First-principles data

| Formula | Space group | System | Functional | Remark | Result | measured |
|---|---|---|---|---|---|---|
| cubic HfOS | No. 198 | - | r2SCAN+D4 | - | atomic volume 15.2 Å3/atom | - |
| orthorhombic CePdIn4 | No. 63 | - | r2SCAN+rVV10 | the magnetic order is undecided | maximum local magnetic moment 1.03 Bohr magnetons; volume magnetization μ_0M 0.00 T; magnitude of the spin polarization at the Fermi level 0.00 % | - |
| tetragonal Sc4TiN5 | No. 139 | - | r2SCAN | - | density ρ 4.52 g cm⁻³; decomposition energy ΔE_d (compound minus competing phases) 15 meV per atom; cohesion energy 6.59 eV per atom; density of states at the Fermi energy 0.15 per eV per atom | - |
| Nb3Rh | Pm-3n | (111) surface | r2SCAN+rVV10 | - | E_vac − E_F 3.87 eV | - |
| monoclinic Pd5Te6 | No. 12 | (10-1) slab | r2SCAN | - | E_vac − E_F 5.00 eV | - |
| orthorhombic La3Ni4Si4 | No. 71 | - | PBEsol | - | atomic volume 17.9 Å3/atom | - |
| orthorhombic LiBa3Mg | No. 63 | - | PBEsol | - | bulk modulus B_0 12 GPa | - |
| monoclinic Hf2FeSi2 | No. 12 | - | r2SCAN | - | bulk modulus B_0 154 GPa | - |
| hexagonal Nb2Mn3Al | No. 194 | (20-23) slab | r2SCAN | - | E_surf 2.41 J/m^2 | - |
| russellite Bi2WO6 | - | - | r2SCAN+rVV10 | - | atomic volume 13.4 Å3/atom | volume = 13.55 Å³/atom (diffraction) |
| monoclinic NaAg7Ga8O16 | No. 12 | - | r2SCANh | - | net spin moment 0.00 μB/atom | - |
| hexagonal Mg2Co2I | No. 194 | - | r2SCAN | - | calculated band gap E_g 0.00 eV | - |